[hybrid DFT (HSE06)] LiLa2FeO6 (space group R-3, #148), +1.5% uniaxial strain parallel to [0001] (remark: not the ground state): average volume per atom = 11.3 A^3/atom
[PET-OMat-S (machine-learned potential)] ordered Mg0.5Zn0.5Te (space group P3m1, #156): average volume per atom = 32.0 A^3/atom
[DFT (PBEsol)] BaSrPt2Si2 (space group P-6m2, #187): average volume per atom = 23.8 A^3/atom
[MACE-MPA-0 (machine-learned potential)] Mn6ZnSn (space group Pm, #6) (remark: doubtful): average volume per atom = 13.3 A^3/atom
[DFT (LDA)] Y2ScAlO6 (space group R-3, #148): average volume per atom = 10.9 A^3/atom
[DFT (r2SCAN)] yttrium hypocarbide electride (space group R-3m, #166), (10-10) biaxial strain, ε = +0.75%: average volume per atom = 23.4 A^3/atom [experiment: unstrained Y2C (R-3m): volume 22.71 Å³/atom (diffraction)]
[MACE-MPA-0 (machine-learned potential)] Mn4CdGaC2 (space group P-6m2, #187): average volume per atom = 11.9 A^3/atom
[hybrid DFT (HSE06)] ordered LaIn0.5Ga0.5 (space group P4/mmm, #123): average volume per atom = 28.8 A^3/atom
[DFT (PBEsol)] ScMn2Ga5 (space group I4/mmm), spins alternating (110) planes: average volume per atom = 14.8 A^3/atom
[EAM (force field)] TaMo15 (space group Pm-3m), +0.5% biaxial strain in the (001) plane: average volume per atom = 15.8 A^3/atom
[hybrid DFT (HSE06)] FeSbTe (space group P2_1/c, #14), +0.75% uniaxial strain parallel to [100]: average volume per atom = 20.0 A^3/atom
[r2SCAN+D3(BJ)] Zr2TiVS8 (space group P-3m1, #164), 1 GPa: average volume per atom = 19.9 A^3/atom
[DFT (PBEsol)] Sc2AuGa3 (space group P3m1): average volume per atom = 17.8 A^3/atom
[DFT (r2SCAN)] La2NAs (space group P4/nmm, #129): average volume per atom = 25.0 A^3/atom
[DFT (r2SCAN)] Pd7Ge (space group Fm-3m), +1.2% biaxial strain in the (001) plane: average volume per atom = 14.9 A^3/atom
[GAM] gamma′-tetracobalt nitride, (001) biaxial strain, ε = +2.25%: average volume per atom = 10.9 A^3/atom
[HSE03] Ti8Ru3Pd (space group P4/mmm): average volume per atom = 15.3 A^3/atom
[DFT (r2SCAN)] K2NaTa3O9 (space group P-3m1, #164), (0001) biaxial strain, ε = -1.6%: average volume per atom = 12.4 A^3/atom
[PBEsol+U] LuV2 (space group P6/mmm): average volume per atom = 17.2 A^3/atom
[r2SCAN+rVV10] Zr2WTiTe8 (space group C2/m, #12), (100) biaxial strain, ε = -1.5%: average volume per atom = 27.8 A^3/atom
[optB86b-vdW] mercuric telluride (HgTe) (space group P6_3/mmc, #194), 0.5 GPa: average volume per atom = 34.4 A^3/atom [experiment: HgTe (F-43m) at ambient pressure: volume 34.01 Å³/atom (diffraction)]
[DFT (PBEsol)] Mg4HgS5 (space group R-3m): average volume per atom = 18.1 A^3/atom
[DFT (PBEsol)] KSeO4 (space group P-1, #2): average volume per atom = 17.5 A^3/atom
[DFT (r2SCAN)] CaAl2P2 (space group R-3m): average volume per atom = 21.4 A^3/atom
[SevenNet-0 (machine-learned potential)] SrAg2SnS3Se (space group P1, #1): average volume per atom = 25.4 A^3/atom
[DFT (r2SCAN)] neptunium (Np) (space group P4/nmm, #129), (001) biaxial strain, ε = +3.6%: average volume per atom = 18.7 A^3/atom [experiment: unstrained Np (Pnma): volume 19.22 Å³/atom (diffraction)]
[SevenNet-0 (machine-learned potential)] rhombohedral LaNiO3, -1.2% uniaxial strain parallel to [1-100] (remark: doubtful: the cells may differ in a second way, such as a distortion that only some of them made, so their differences needn't come from the stated change): average volume per atom = 11.8 A^3/atom [experiment: unstrained LaNiO3 (R-3c): volume 11.25 Å³/atom (diffraction)]
[DFT (PBEsol)] sodium nickel trifluoride (NaNiF3) (space group Pm-3m, #221): average volume per atom = 12.0 A^3/atom [experiment: NaNiF3 (Pnma): volume 11.42 Å³/atom (diffraction)]
[MACE-MPA-0 (machine-learned potential)] Pt5Ni2 (space group I4/mmm, #139): average volume per atom = 14.5 A^3/atom
[DFT (r2SCAN)] MnPt2Zn (space group R-3m, #166): average volume per atom = 14.6 A^3/atom
[DFT (r2SCAN)] CrPt5P (space group P4/mmm, #123), alternating spin-up and spin-down (110) planes: average volume per atom = 15.1 A^3/atom
[r2SCAN+D4] C4H6O2S2 (space group P-1): average volume per atom = 10.6 A^3/atom [experiment: volume 10.92 Å³/atom (153 K, diffraction)]